DFT results

[GFN1-xTB (tight binding)] Ga₄TiO₈ (C2/m) (remark: doubtful: it relaxed to a cell whose proportions differ from the given one's by over 8%): cell volume per atom = 11.5 Å³/atom
[HISS] NpB₁₂ (neptunium dodecaboride) (Fm3̄m): cell volume per atom = 7.9 Å³/atom
[HSE06] In₄SnS₄ (Pa3̄): cell volume per atom = 27.6 Å³/atom
[PBEsol] Pt (platinum) (R3̄m), +1% (0001) biaxial strain: cell volume per atom = 15.2 Å³/atom; vs experimental value: unstrained Pt (Fm-3m): volume = 15.09 Å³/atom (diffraction)
[PET-OMAD-S (machine-learned potential)] YZnSn (P6₃/mmc): cell volume per atom = 22.2 Å³/atom
[PET-MAD-S 1.6 (machine-learned potential)] LiNbO3-type MgTiO3 (R3c), +2% biaxial strain in the (0001) plane: cell volume per atom = 10.5 Å³/atom; vs experimental value: unstrained MgTiO3 (R-3): volume = 10.25 Å³/atom (diffraction)
[LDA] Zr₃As₄ (I4̄3d): cell volume per atom = 18.5 Å³/atom
[PBEsol] Cd₅Hg₂Te₇ (R3m): cell volume per atom = 34.5 Å³/atom
[HISS+SOC] SnHg₄SeTe₄ (Imm2): cell volume per atom = 35.1 Å³/atom
[r2SCAN] HfPd₉Sn₂ (P4/mmm): cell volume per atom = 15.9 Å³/atom
[PBEsol] Ag₂CuSnTe₄ (Aem2): cell volume per atom = 29.9 Å³/atom
[HSEsol] Co₂AlSi (Fm3̄m), AFM, alternating (110) planes: cell volume per atom = 10.5 Å³/atom
[PET-MAD-S 1.6 (machine-learned potential)] Sn3Zn2CdSe3Te3 (P31m): cell volume per atom = 30.0 Å³/atom
[MACE-MPA-0 (machine-learned potential)] SrRh₂SiGe (Fmm2), Fmm2 ordered phase: cell volume per atom = 19.0 Å³/atom
[r2SCAN] MgAg₂SiTeSe₃ (Cm), ordered Cm structure with 50% unlike-atom pairs: cell volume per atom = 27.0 Å³/atom
[HSE06] Cd₄Sb₂S (I4/mmm): cell volume per atom = 27.9 Å³/atom
[OFR2] PtZn2Al (P63/mmc): cell volume per atom = 15.3 Å³/atom
[PBEsol] MgAg2GeS4 (I-42m): cell volume per atom = 21.9 Å³/atom
[PBEsol] Fe₅Al₃ (Cmmm), +1.5% uniaxial deformation along [001]: cell volume per atom = 11.2 Å³/atom
[PET-MAD-S 1.6 (machine-learned potential)] AuCu₃Sn₄ (P3̄m1): cell volume per atom = 19.7 Å³/atom
[r2SCAN0] Cu₂HgSiS₂Se₂ (Fmm2): cell volume per atom = 20.7 Å³/atom
[HSE06] In₅Al₃N₄Sb₄ (R3m): cell volume per atom = 20.8 Å³/atom
[LDA] RhNi₇ (Fm3̄m): cell volume per atom = 10.5 Å³/atom
[r2SCAN] Pt₂Ni (Cmcm): cell volume per atom = 14.0 Å³/atom